Measurements on unstrained CrBiO3 (monoclinic distorted perovskite, C2/c) find an ordered moment of 2.55 μB (powder, for Cr, neutron diffraction). At the WC level, CrBiO3 (Pm-3m) (on the lattice of TiBiO3) shows a N(E) within ~0.2 eV of E_F of 0.217 states/eV per atom, a spin polarisation of the electronic states near the Fermi level of 72.07 % and a highest spin magnetic moment among all atomic sites of 2.228 μ_B.
At the rSCAN level, CsNaTeSe (P3m1) shows a hole effective mass (harmonic mean over directions) of 1.554 m_0.
According to MACE-MPA-0 (machine-learned potential), orthorhombic CrTa7 (Pmmm) has a bulk modulus of 215 GPa.
At the r2SCAN level, trigonal OsBaGeO6 (P312) shows a formation energy from the elements of -1.86 eV atom⁻¹.
According to PET-OMat-S (machine-learned potential), orthorhombic Al3Ga2As4Sb (Imm2) has a bulk modulus of 60 GPa.
At the MACE-MPA-0 (machine-learned potential) level, tetragonal Al4CoRu2 (P4/mmm) shows a bulk modulus of 167 GPa.
At the r2SCAN level, tetragonal ordered Sn0.1Ge0.9 (I-4m2) shows a formation energy from the elements of 0.03 eV atom⁻¹.
At the r2SCAN level, tetragonal TiNb8 (I4/mmm) (under biaxial strain of -1.2% in the (100) plane) shows a volume of 17.7 Å³/atom.
According to HSE06, cubic Ga (Fm-3m) (remark: doubtful: it includes the strain energy of another functional's geometry) has a relative energy vs. the Pa-3 polymorph of -37.98 meV/atom.
At the N12 level, orthorhombic Nb3CAs (Cmcm) shows a volume of 14.2 Å³/atom.
According to HSE06, tetragonal Cu2AgI4 (P-42m) (pressure: 1 GPa) has a N(E) within ~0.2 eV of E_F of 0.557 states/eV per atom.
According to TASK, tetragonal PbSnPd5 (P4/mmm) has a N(E) within ~0.2 eV of E_F of 0.238 states/eV per atom.
At the SevenNet-0 (machine-learned potential) level, rhombohedral InSmTeSe (R3m) shows a formation energy from the elements of -1.17 eV atom⁻¹.
According to PBEsol, tetragonal ordered PtIn0.75Ga0.25 (I4/mmm) has a lowest zone-center optical phonon frequency (negative if imaginary) of 28.21 cm⁻¹.
At the PBEsol level, orthorhombic Ir4MnV3 (Cmmm) shows a formation energy from the elements of -0.46 eV atom⁻¹.
In experiments on unstrained ZnTe (P63mc), the volume is 27.59 Å³/atom (diffraction). At the bond-order (force field) level, wurtzite ZnTe (P6_3mc) (under biaxial strain of -2.4% in the (10-10) plane) shows a volume of 26.8 Å³/atom.
At the PET-OMat-S (machine-learned potential) level, tetragonal InY4Te2S (I4/mmm) shows a bulk modulus of 63 GPa.
According to PBEsol, tetragonal Fe2Ba2OSe2F2 (I4/mmm) has a theoretical VBM–CBM gap of 0.00 eV.
According to optB86b-vdW, tetragonal Ni3Ru3GeSi5 (P4mm) has a N(E) within ~0.4 eV of E_F of 0.466 states/eV per atom.
According to r2SCAN, monoclinic ScY5Sb6 (C2/m) (under biaxial strain of -1.5% in the (001) plane) has a volume of 28.7 Å³/atom.
According to r2SCAN, IrAuS4 (P2/m) (+1.5% biaxial strain in the (001) plane) (remark: doubtful) has a hole effective mass (harmonic mean over directions) of 0.704 m_0.
According to r2SCAN, rhombohedral Ni2Rh3 (R-3m) has a formation energy from the elements of 0.06 eV atom⁻¹.
At the PET-OMat-S (machine-learned potential) level, MgHf3N4 (Pm-3m) shows a formation energy from the elements of -1.70 eV atom⁻¹.
At the r2SCAN level, cubic NiPtBa2S6 (Fm-3m) (pressure: 3 GPa) shows a volume of 20.6 Å³/atom.
According to MVS, monoclinic C2H12In2N2 (P2_1/c) has an effective mass of electrons of 0.94 m_0.
At the PBEsol level, AsF3 (P63/mmc) shows a hole effective mass (harmonic mean over directions) of 1.464 m_0 and a median energy of optical excitations of 6.258 eV.
According to MACE-MPA-0 (machine-learned potential), Fe13Ge3 (Pm-3m) has a volume of 12.0 Å³/atom.
At the r2SCAN level, tetragonal Al3CoRh2 (P4/mmm) shows a N(E) within ~0.2 eV of E_F of 0.230 states/eV per atom, a spin polarisation of the electronic states near the Fermi level of 42.16 %, a G_Hill of 121.8 GPa, an E_VRH of 304.9 GPa, an elastic constant C11 of 346.9 GPa and an elastic constant C12 of 135.5 GPa.
According to r2SCAN, rhombohedral Mg4HgSe2Te3 (R3m) (+1.6% axial strain in the [11-20] direction) has an effective mass of electrons of 0.15 m_0.
According to TASK, triclinic C16H4Cl4N4 (P-1) (under biaxial strain of +1% in the (010) plane) has a theoretical VBM–CBM gap of 1.87 eV.
At the r2SCAN level, Mg2Zn2S2TeSe (Pm) shows a hole effective mass (harmonic mean over directions) of 0.498 m_0 and a median energy of optical excitations of 6.265 eV.
According to HSE06, trigonal Mg2PbSnSe2Te2 (P3m1) (under biaxial strain of -3% in the (0001) plane) has a volume of 30.6 Å³/atom.